r2SCAN+rVV10 predicts that PtIn2Se5 in P-1, triclinic has a net magnetization of 0.00 μB per atom. rev-vdW-DF2 gives ClF·HF in P2_1/m, monoclinic a net magnetization of 0.00 μB per atom. r2SCAN+rVV10 gives Ag2TaSbO6 in R-3 a net magnetization of 0.00 μB per atom. HSE06+D3 predicts that NdTiTe3 in Cmcm, orthorhombic (remark: 4f moments left out; the magnetic order is undecided) has a net magnetization of 0.00 μB per atom. r²SCAN gives SrCrCoPdP3 in Pc, monoclinic a net magnetization of 0.00 μB per atom. GGA-PBEsol gives Ti2V5Al in P4/mmm, tetragonal a net magnetization of 0.00 μB per atom. r²SCAN gives LiSc2TaN4 in P2_1/m, monoclinic a net magnetization of 0.00 μB per atom. r²SCAN gives BaSiF6 in F-43m, cubic a net magnetization of 0.00 μB per atom. r²SCAN predicts that Ti3Mo in Immm, orthorhombic has a net magnetization of 0.00 μB per atom. HSEsol gives chalcopyrite ZnGeAs2 a net magnetization of 0.00 μB per atom. r²SCAN gives Gd4O5 in Iba2, orthorhombic a net magnetization of 0.00 μB per atom. r²SCAN predicts that BaIrTe3 in P2_1/c, monoclinic has a net magnetization of 0.00 μB per atom. r²SCAN gives Li2HfO3 in C2/c, monoclinic a net magnetization of 0.00 μB per atom. r²SCAN predicts that CaAlIO6 in P312, trigonal has a net magnetization of 0.00 μB per atom. r2SCAN+rVV10 gives CoGeMoSe6 in P3m1, trigonal a net magnetization of 0.00 μB per atom. r2SCAN+U predicts that BiMnO3 in P2_1/m, monoclinic has a net magnetization of 0.00 μB per atom. Experiment gives BiMnO3 (monoclinic distorted perovskite, C2/c) a saturation moment per atom of 0.784 μB (magnetization).